DFT results

Crystal & Symmetry & Case & Method & Remark & Result & experiment \\
\hline
trigonal AlCu$_2$GaO$_4$ & P$\bar{3}$m1 & -1.2% biaxial strain in the (0001) plane & SevenNet-l3i5 (machine-learned potential) & - & strain energy 2.731 meV/atom; mean in-plane stress (negative in compression) -3.451 GPa & - \\
orthorhombic AlB$_5$N$_6$ & Amm2 & - & PBE0@PBE & - & calculated smallest direct gap 5.160 eV & - \\
rhombohedral CsF$_3$Pb & R3c & - & LAK & - & volume 22.2 Å³/atom & volume = 21.84 Å³/atom (diffraction) \\
rhombohedral BiSb & R3m & +1.5% uniaxial strain along [0001] & MACE-MPA-0 (machine-learned potential) & doubtful: it relaxed to a cell whose proportions differ from the given one's by over 8% & strain energy 0.403 meV/atom; uniaxial tensile stress (negative in compression) 0.246 GPa & - \\
trigonal AlAsGa$_2$P$_2$ & P3m1 & - & r2SCAN & - & calculated E$_{gap}$ 1.52 eV & - \\
beta-LiAl & Fd-3m & - & LDA & - & electronic density of states near the Fermi level (within about 0.2 eV) 0.178 states/eV per atom; average Fermi velocity 5.361 10⁵ m/s & - \\
rhombohedral KS$_2$Y & R$\bar{3}$m & - & CHGNet 0.3.0+D3(BJ) (machine-learned potential) & - & volume 25.2 Å³/atom & volume = 25.54 Å³/atom (293 K, diffraction) \\
monoclinic ordered Ge$_{0.4}$Si$_{0.6}$O$_2$ & C2 & +1% biaxial strain in the (001) plane & MACE-MPA-0 (machine-learned potential) & - & volume 22.6 Å³/atom & - \\
Pb3SnS2Se2 & Pmmm & -1% uniaxial strain along [100] & revPBE & - & volume 28.8 Å³/atom & - \\
Cs2Cu2Br5I & Fmm2 & - & PBEsol & doubtful: the gap is so narrow that the bands may be crossed or inverted & calculated E$_{gap}$ 0.13 eV & - \\
W4Se7S & Cm & -3% biaxial strain in the (001) plane, other dimensions held & PBE0@PBE & - & calculated smallest direct gap 2.242 eV & - \\
tetragonal GeMg$_4$O$_8$Si & I$\bar{4}$ & - & MACE-MPA-0 (machine-learned potential) & - & stiffness matrix element C44 64.28 GPa; ν$_H$ 0.305; isotropic aggregate V$_P$ 6.843 km s⁻¹; speed of sound (shear waves, polycrystal) 3.625 km s⁻¹; θ$_D$ from the mean sound velocity 524.6 K & - \\